{"formula": "Ga₄AlN₅", "sg": "R3̄m", "xc": "PBEsol", "remark": "doubtful", "hole effective mass (harmonic mean over directions) [m_0]": 0.695}
{"formula": "SnSSe", "sg": "R3m", "xc": "PBE+D3(BJ)", "volume [Å³/atom]": 22.5}
{"formula": "cubic K₂TeCl₆", "sg": "Fm3̄m", "case": "under 2 GPa pressure", "xc": "PET-OMat-S (machine-learned potential)", "volume [Å³/atom]": 27.5, "experiment": "K2TeCl6 (Fm-3m) at ambient pressure: volume 28.96 Å³/atom (diffraction)"}
{"formula": "MgZn2O3", "sg": "P3m1", "case": "P3m1 order with 17% unlike pairs", "xc": "PBE", "remark": "doubtful: it includes the strain energy of another functional's geometry", "formation energy from the elements [eV per atom]": -1.81}
{"formula": "SrNi₂Si₂O₈", "sg": "P3̄m1", "xc": "r²SCAN", "magnetic moment per atom [μB per atom]": 0.00}
{"formula": "GeZrO₃", "sg": "Amm2", "case": "constrained to the GeSnO₃ lattice", "xc": "HSEsol", "computed minimum direct energy gap [eV]": 4.118}
{"formula": "MgSnSiO₅", "sg": "Amm2", "case": "+1.6% strain applied along the [001] axis", "xc": "PET-MAD-S 1.6 (machine-learned potential)", "strain-induced change in total energy [meV/atom]": 1.851, "uniaxial stress (tension positive) [GPa]": 3.361}
{"formula": "wurtzite AlN", "case": "-0.5% (0001) biaxial strain", "xc": "LDA", "strain-induced change in total energy [meV/atom]": 0.740, "mean in-plane normal stress in the tension-positive convention [GPa]": -2.392}
{"formula": "ZrVTa₂Ti₂C₆", "sg": "P3m1", "case": "-2% (0001) biaxial strain", "xc": "PBEsol", "ε_⊥ (normal to the (0001) plane) [%]": 1.304}
{"formula": "CuMn₄O₈", "sg": "R3̄m", "xc": "PBEsol", "largest atomic spin magnetic moment [μ_B]": 2.773}
{"formula": "Li₃Cu₅", "sg": "P3m1", "xc": "PBE", "volume [Å³/atom]": 12.9}
{"formula": "GaAlP₂", "sg": "P3m1", "case": "-3% strain applied along the [112̄0] axis", "xc": "GFN1-xTB (tight binding)", "volume [Å³/atom]": 21.6}
{"formula": "In2Si2O7", "sg": "C2/m", "case": "+0.75% biaxial strain in the (100) plane", "xc": "PBE", "strain-induced change in total energy [meV/atom]": 0.838, "mean in-plane normal stress in the tension-positive convention [GPa]": 1.689}
{"formula": "ZrTaWC₃", "sg": "P3̄m1", "case": "under uniaxial strain of -2.4% in the [11̄00] direction, other dimensions fixed", "xc": "PBEsol", "near-Fermi-level density of states (DOS, window half-width ≈ 0.4 eV) [states/eV per atom]": 0.318, "strain-induced change in total energy [meV/atom]": 12.45, "uniaxial stress (tension positive) [GPa]": -14.86}
{"formula": "HfZrO4", "sg": "P-4m2", "case": "at 3 GPa", "xc": "PBE0@PBE", "computed minimum direct energy gap [eV]": 7.131}
{"formula": "ScAlO₃", "sg": "R3c", "xc": "PBEsol", "hole effective mass (harmonic mean over directions) [m_0]": 1.070}
{"formula": "GeSi3", "sg": "R3m", "case": "at 1.5 GPa", "xc": "PBE", "remark": "without LO-TO splitting", "maximum zone-center phonon frequency (no LO-TO splitting) [cm-1]": 491, "experiment": "Si0.75Ge0.25 (diamond-type random alloy, Fd-3m): highest zone-centre phonon 502 cm⁻¹ (film, 300 K, Raman scattering)"}
{"formula": "Mg₂GeSiN₄", "sg": "Pc", "xc": "SevenNet-l3i5 (machine-learned potential)", "wavenumber of the lowest-lying optical phonon at the Brillouin zone centre (negative if imaginary) [cm-1]": 180.1}
{"formula": "rock-salt ScS", "case": "+1.5% (111) biaxial strain", "xc": "PBE", "a [angstrom]": 5.247, "mass per unit volume [g cm⁻³]": 3.544, "mean nearest-neighbor separation [angstrom]": 2.623, "minimum first-shell distance around Sc [angstrom]": 2.623, "largest Sc–ligand distance in the first coordination shell [angstrom]": 2.623, "ε_⊥ (normal to the (111) plane) [%]": -1.590, "experiment": "unstrained ScS (Fm-3m): density 3.59 g/cm³ (pycnometry); unstrained ScS (NaCl type, Fm-3m): a = 5.19 Å (298 K)"}
{"formula": "Ta₂O₅", "sg": "Cmmm", "case": "Cmmm symmetry prior to relaxation", "xc": "HSEsol", "computed minimum direct energy gap [eV]": 4.064, "experiment": "Ta2O5 (Amm2): band gap 4.0 eV (powder, diffuse reflectance)"}
{"formula": "NbSnSe₂Te₂", "sg": "P6̄m2", "case": "under 3 GPa pressure", "xc": "PBEsol", "near-Fermi-level density of states (DOS, window half-width ≈ 0.2 eV) [states/eV per atom]": 0.502}
{"formula": "TiBr3", "case": "sheet, +0.75% biaxial strain in its plane", "xc": "HSE06", "magnetic moment per atom [μB per atom]": 0.25}
{"formula": "IrRhCu6", "sg": "P-6m2", "xc": "PET-OMat-S (machine-learned potential)", "wavenumber of the lowest-lying optical phonon at the Brillouin zone centre (negative if imaginary) [cm-1]": 74.05}
{"formula": "rutile (TiO₂)", "case": "-1% (001) biaxial strain", "xc": "GW (G0W0@PBEsol)", "computed bandgap [eV]": 3.21, "experiment": "unstrained TiO2 (rutile, P42/mnm): band gap 3.03 eV (direct forbidden)"}